Simulation summary

DFT (PBEsol) gives CaHfAs2 (space group R-3m) (-1% biaxial strain in the (0001) plane) a density of states N(E) averaged over approximately E_F ± 0.2 eV of 0.164 states/eV per atom, an average electron speed at the Fermi level of 6.594 10⁵ m/s, a strain energy of 1.957 meV atom⁻¹ and an average in-plane stress (σ_xx + σ_yy)/2 (tensile > 0) of -1.404 GPa.
non-SCC DFTB (tight binding) predicts that hexagonal diamond (carbon) (-1.5% biaxial strain parallel to (10-10)) has a calculated direct gap E_g,dir of 7.433 eV. Experiment gives unstrained C (diamond, Fd-3m) a smallest direct gap of 7.3 eV (Γ25'v to Γ15c).
PET-MAD-S 1.6 (machine-learned potential) gives SnPt2Li (space group Fm-3m) an enthalpy of formation of -0.61 eV/atom.
DFT (PBEsol) predicts that AlInGa2P4 (space group P3m1) (P3m1-ordered, unlike-pair fraction 10%) has an atomic volume of 21.4 Å3/atom.
WC gives TaSbSe5 (space group I4mm) an enthalpy of formation of 0.12 eV/atom.
PET-MAD-S 1.6 (machine-learned potential) gives WNb3Si2 (space group C2) (remark: without LO-TO splitting) a highest optical phonon frequency at Γ of 424 cm⁻¹.
DFT (PBEsol) predicts that Ni2In-type rubidium sulfide has an atomic volume of 31.7 Å3/atom. Experimentally, Rb2S (Fm-3m) has a volume of 37.31 Å³/atom (diffraction).
PET-OMat-S (machine-learned potential) gives HfO2 (hafnium oxide) (space group P42/nmc) (ε_[001] = -2%, uniaxial) (remark: without LO-TO splitting) a highest optical phonon frequency at Γ of 659 cm⁻¹. When unstrained HfO2 (monoclinic, P21/c) is measured, the highest zone-centre phonon is 774 cm⁻¹ (highest Raman-active mode, Raman spectroscopy).